W2MoReSeS7, two-dimensional (2D) nanosheet / DFT-PBEsol / magnetization M: 0.06 μB per atom
ordered AlP0.5As0.5 in R3m / DFT-PBEsol / softest optical mode frequency at q = 0 (negative if unstable): 85.09 cm^-1
SrTaTe3 in P63/mmc, in the BaTaTe3 lattice / DFT-PBE / electronic density of states near the Fermi level (within about 0.2 eV): 0.444 states/eV per atom
CsTlCl2 in P-3m1 / DFT-PBE / elastic-constant Debye temperature T_D: 116.2 K
ordered Hf0.5Zr0.5S2 in P-3m1, under an applied pressure of 2 GPa / PBE+D3(BJ) (remark: without LO-TO splitting) / ω_max(Γ): 355 cm^-1
osbornite (TiN), under biaxial strain of +3% in the (110) plane / DFT-PBEsol / electronic density of states near the Fermi level (within about 0.2 eV): 0.428 states/eV per atom / Fermi-surface average of v_F: 6.880 10⁵ m/s / energy difference ΔE with respect to the unstrained lattice: 30.14 meV/atom / mean biaxial stress (tension positive): 16.57 GPa
HfZrSiN3 in P3m1 / SevenNet-l3i5 (machine-learned potential) / ΔH_f: -1.09 eV atom⁻¹
CrTiHfN3 in P3m1 / DFT (LDA) / theoretical E_gap: 0.00 eV
Ge2SbGaTe5 in P3m1, under biaxial strain of +1% in the (0001) plane / vdW-DF-C09 (remark: doubtful) / electronic density of states near the Fermi level (within about 0.2 eV): 0.238 states/eV per atom
LaSc2S4Br in P4/mmm, applied [001]–[100] shear of +3% / DFT-PBEsol / hole effective mass m_h* harmonically averaged over directions: 0.612 m_0 / energy difference ΔE with respect to the unstrained lattice: 0.539 meV/atom / τ: 0.203 GPa
Cu7Zn in P2/m / DFT-PBE (remark: doubtful: it includes the strain energy of another functional's geometry) / ΔH_f: 0.00 eV atom⁻¹
ordered CuIn0.5Al0.5O2 in C2/m, +1.6% uniaxial deformation along [010] / DFT-HSE06 / theoretical E_gap: 2.47 eV
SrZnOsO4 in I4mm / DFT-r2SCAN / electronic density of states near the Fermi level (within about 0.2 eV): 0.398 states/eV per atom
Mg2SO4 in P2/c / DFT-PBEsol (remark: doubtful: it includes the strain energy of another functional's geometry) / ΔH_f: -1.60 eV atom⁻¹
TiCoPtAl in Pmmm, -2.4% biaxial strain in (001), no Poisson relaxation / DFT-PBEsol / magnetization M: 0.20 μB per atom
Sr2TiMnO6 in P4/mmm / CHGNet 0.3.0 (machine-learned potential) (remark: not the ground state) / polycrystalline shear modulus in the Voigt-Reuss-Hill approximation: 73.04 GPa / polycrystalline Young's modulus (Hill): 185.6 GPa / stiffness matrix element C11: 213.4 GPa / stiffness matrix element C12: 95.10 GPa / stiffness matrix element C13: 88.55 GPa / stiffness matrix element C33: 244.9 GPa
GaAlBN3 in P3m1, under an applied pressure of 6 GPa / LAK / hole effective mass m_h* harmonically averaged over directions: 0.603 m_0
Mo4SSe7 in P3m1 / DFT-PBE / hole effective mass m_h* harmonically averaged over directions: 1.053 m_0
alumotantite (AlTaO4), under biaxial strain of +1% in the (010) plane / DFT-PBEsol / mean atomic volume: 10.2 A^3/atom [measured: unstrained AlTaO4 (Pbcn): volume 10.06 Å³/atom (diffraction)]
KScO2 in R-3m / rev-vdW-DF2 / mean atomic volume: 13.7 A^3/atom
CdZnSi2O6 in R3 / HSE06@PBE / theoretical E_gap: 4.77 eV
Ti4NbN5 in C2/m, -2% uniaxial deformation along [100] / GFN1-xTB (tight binding) / energy difference ΔE with respect to the unstrained lattice: 3.286 meV/atom / uniaxial stress (tension positive): -6.146 GPa
ordered Ga0.5Al0.5Sb in Cm / PET-MAD-S 1.6 (machine-learned potential) / total energy with respect to the Cm configuration with 56% unlike-atom pairs: -0.797 meV/atom
YScGa6N8 in C2/m / DFT-r2SCAN / theoretical E_gap: 0.25 eV
ScTaO4 in Pnc2, +1.6% uniaxial deformation along [001] / DFT-PBE / mean atomic volume: 12.0 A^3/atom
ordered Sn0.75Si0.25O2 in R-3, +2% uniaxial deformation along [11-20] / DFT-PBE / mean atomic volume: 10.5 A^3/atom
wurtzite CdS in P63mc / AM05 / mean atomic volume: 25.1 A^3/atom [measured: volume 25.12 Å³/atom (diffraction)]
cubic spinel V2AlO4 / DFT-PBE / electronic density of states near the Fermi level (within about 0.4 eV): 0.605 states/eV per atom
hexagonal CsMgCl3 in P63/mmc, -0.5% biaxial strain in the (0001) plane / DFT-PBE / relative change in the (0001) interplanar spacing: 0.074 %
AgP2BiSe6, two-dimensional (2D) nanosheet / DFT-r2SCAN (remark: doubtful) / ionization potential: 5.99 eV
rock-salt InP in Fm-3m / DFT (LDA) / polycrystalline longitudinal sound velocity: 4.839 km s⁻¹ / polycrystalline transverse sound velocity: 2.558 km s⁻¹ / elastic-constant Debye temperature T_D: 313.5 K [measured: InP (zincblende, F-43m): longitudinal speed of sound 5.13 km/s (300 K), transverse speed of sound 3.103 km/s (300 K, one of two shear modes), Debye temperature 420 K (273 K, calorimetric)]
CsCdF2I in Pmmm, under biaxial strain of +0.5% in the (001) plane / PET-OMat-S (machine-learned potential) / energy difference ΔE with respect to the unstrained lattice: 0.257 meV/atom / mean biaxial stress (tension positive): 0.290 GPa